Computed values

At the r2SCANh level, ZnCd<sub>3</sub>Mg<sub>8</sub>S<sub>12</sub> (space group No. 1) shows a computed minimum direct band gap of 3.78 eV, a computed band gap including spin-orbit coupling of 3.76 eV, a mass density of 2.96 g/cm³ and a formation energy ΔE<sub>cp</sub> relative to the most competing phases of 26 meV atom⁻¹.

According to HSE06 hybrid DFT, Zr3N4 (space group Pnma) has a computed minimum direct band gap of 1.98 eV. In the lab, Zr3N4 (cubic Th3P4 type, I-43d) shows a band gap of 1.6 eV (direct; spectroscopy combined with theory, soft X-ray spectroscopy).

According to HSE06 hybrid DFT, CaDy2Te4 (space group P2/m) (remark: 4f levels left out) has a computed minimum direct band gap of 1.15 eV and a computed band gap including spin-orbit coupling of 0.85 eV.

At the HSE06 hybrid DFT level, ZnInAsTe (space group Pmn21) shows a computed minimum direct band gap of 1.23 eV and a computed band gap including spin-orbit coupling of 1.03 eV.

At the PBE0 level, pyrochlore lanthanum hafnium oxide shows a computed minimum direct band gap of 6.69 eV, a mass density of 7.95 g/cm³ and a formation energy ΔE<sub>cp</sub> relative to the most competing phases of -68 meV atom⁻¹. Measurements on La2Hf2O7 (Fd-3m) find a density of 7.84 g/cm³ (pyrochlore).

According to HSE06 hybrid DFT, InZn<sub>2</sub>CuSe<sub>4</sub> (space group No. 82) has a computed minimum direct band gap of 1.40 eV and a computed band gap including spin-orbit coupling of 1.31 eV.

At the HSE06 hybrid DFT level, lithium lanthanum tungstate (LiLaW<sub>2</sub>O<sub>8</sub>) (space group No. 2) shows a computed minimum direct band gap of 5.13 eV.

According to HSE06 hybrid DFT, silver fluorosilicate (Ag<sub>2</sub>SiF<sub>6</sub>) (space group No. 164) has a computed minimum direct band gap of 4.73 eV.

At the r2SCANh level, SnPbTe<sub>2</sub> (space group No. 123) shows a computed minimum direct band gap of 0.49 eV and a mass density of 7.19 g/cm³.

At the HSE06 hybrid DFT level, magnesium niobate (MgNb<sub>2</sub>O<sub>6</sub>) (space group No. 136) shows a computed minimum direct band gap of 3.66 eV, a mass density of 4.99 g/cm³ and a formation energy ΔE<sub>cp</sub> relative to the most competing phases of 36 meV atom⁻¹. When MgNb2O6 (Pbcn) is measured, the optical gap is 4.2 eV (single crystal, 15 K, optical absorption edge). When MgNb2O6 (columbite, Pbcn) is measured, the density is 5.04 g/cm³.

At the HSE06 hybrid DFT level, Sn<sub>2</sub>TiS<sub>4</sub> (space group No. 55) shows a computed minimum direct band gap of 0.77 eV and a computed band gap including spin-orbit coupling of 0.71 eV.

At the HSE06 hybrid DFT level, HgZn2Te3 (space group Cc) shows a computed minimum direct band gap of 1.43 eV.

At the HSE06+D3 level, Ag2InAlTe4 (space group I-4) shows a computed minimum direct band gap of 1.68 eV, a computed band gap including spin-orbit coupling of 1.45 eV, a mass density of 5.86 g/cm³ and a formation energy ΔE<sub>cp</sub> relative to the most competing phases of 0 meV atom⁻¹.

According to HSE06 hybrid DFT, MgO2 (space group Pa-3) has a computed minimum direct band gap of 6.48 eV. Measurements on MgO2 (Pa-3) find an optical gap of 4.41 eV (nanostructure, UV-Vis absorption).

At the HSE06 hybrid DFT level, CuAu-ordered silver indium diselenide shows a computed minimum direct band gap of 0.71 eV and a computed band gap including spin-orbit coupling of 0.62 eV. In experiments on AgInSe2 (I-42d), the band gap is 1.18 eV. In experiments on AgInSe2 (chalcopyrite, I-42d), the band gap is 1.24 eV (direct).

At the HSE06 hybrid DFT level, Hg<sub>2</sub>SiO<sub>4</sub> (space group No. 62) shows a computed minimum direct band gap of 1.82 eV.

According to HSE06 hybrid DFT, Rb2Tl2V2O7 (space group P-3m1) has a computed minimum direct band gap of 3.29 eV.

At the HSE06 hybrid DFT level, ordered InSb<sub>0.5</sub>P<sub>0.5</sub> (space group No. 115) shows a computed minimum direct band gap of 0.33 eV.

At the HSE06 hybrid DFT level, CuBaBr<sub>3</sub> (space group No. 14) shows a computed minimum direct band gap of 4.13 eV.

According to HSE06 hybrid DFT, YInSe3 (space group R3m) has a computed minimum direct band gap of 1.52 eV.

At the HSE06 hybrid DFT level, ErBi2O4Cl (space group No. 123) (remark: 4f levels left out) shows a computed minimum direct band gap of 2.79 eV.

At the HSE06 hybrid DFT level, InZn<sub>2</sub>AgPo<sub>4</sub> (space group No. 121) shows a computed minimum direct band gap of 0.12 eV.

At the r2SCANh level, SnTe8Se7O32 (space group P1) shows a computed minimum direct band gap of 4.19 eV, a computed band gap including spin-orbit coupling of 4.08 eV, a mass density of 4.76 g/cm³ and a formation energy ΔE<sub>cp</sub> relative to the most competing phases of 31 meV atom⁻¹.

According to HSE06 hybrid DFT, CdAl4P4Se (space group Cm) has a computed minimum direct band gap of 3.01 eV and a computed band gap including spin-orbit coupling of 2.48 eV.